Simulation summary

r2SCAN meta-GGA run on BaLaZn2Ge2 [P-3m1] finished: energy of formation = -0.69 eV per atom
r2SCAN meta-GGA run on trigonal CdLiAgO2 [P3m1] finished: density of states within about 0.2 eV of the Fermi level = 0.373 states/eV per atom
HSE06 hybrid DFT run on tetragonal ordered CaS0.75Se0.25 [P4/mmm], P = 1.5 GPa finished: theoretical smallest direct gap = 3.173 eV
DFT (PBEsol) run on FeSi2 [P4/mmm] finished: volume = 12.2 Å³ per atom [expt.: volume = 12.88 Å³/atom (diffraction)]
r2SCAN meta-GGA run on monoclinic ordered AgAlS1.5Se0.5 [C2] finished: mean electron mass = 0.22 electron masses
r²SCAN+D3(BJ) run on trigonal SnVS2Se2 [P-3m1] finished: net moment = 0.17 μB per atom
HSE06 hybrid DFT run on YCuSn [P63mc], on the lattice of ZrCuSn (remark: without LO-TO splitting) finished: top optical phonon = 246 cm⁻¹
AM05 run on orthorhombic Pt2MoTa [Cmmm] (remark: doubtful: it includes the strain energy of another functional's geometry) finished: energy of formation = -0.49 eV per atom
PBEsol on HSE06 bands with spin–orbit coupling run on trigonal ordered Sc0.5In0.5N [P3m1], under uniaxial strain of -1.5% in the [1-100] direction finished: electron mobility at 300 K (mean over directions) = 699.5 cm²/(V s), electron mobility at 300 K (along the stress) = 855.0 cm²/(V s), electron mobility at 300 K (across the stress, on average) = 621.8 cm²/(V s), hole mobility at 300 K (mean over directions) = 27.76 cm²/(V s), hole mobility at 300 K (along the stress) = 57.97 cm²/(V s), hole mobility at 300 K (across the stress, on average) = 12.65 cm²/(V s)
DFT (PBEsol) run on antiperovskite Mg3NSb, +1.6% (001) biaxial strain finished: volume = 16.7 Å³ per atom
HSE06 hybrid DFT run on tetragonal RbCs3TeHI [I4mm] finished: density = 3.722 g/cm³, mean distance to the nearest neighbour = 3.306 Å, lattice constant a = 5.718 Å, lattice constant c = 20.19 Å, mean distance from Cs to its nearest neighbour = 2.990 Å, mean distance from Rb to its nearest neighbour = 3.739 Å
r2SCAN meta-GGA run on aluminum arsenide, under uniaxial strain of +1.5% in the [110] direction finished: volume = 23.1 Å³ per atom [expt.: unstrained AlAs (F-43m): volume = 22.67 Å³/atom (diffraction)]
optPBE-vdW run on monoclinic calcium metaphosphate [C2/m] finished: mean electron mass = 0.52 electron masses
rVV10 run on hexagonal LaGeAl [P63/mmc] finished: theoretical band gap = 0.00 eV [expt.: LaGeAl (body-centred tetragonal, LaPtSi type, I41md): band gap = 0 eV (metallic, no gap)]
r²SCAN+rVV10 run on orthorhombic GaNi2Y2 [Immm], +0.75% (001) biaxial strain finished: volume = 18.3 Å³ per atom
DFT (PBEsol) run on CsRbOsO2F4 [Cm], +3% biaxial strain in the (001) plane, other dimensions held finished: lowest optical phonon at the zone centre (negative if imaginary) = 37.89 cm⁻¹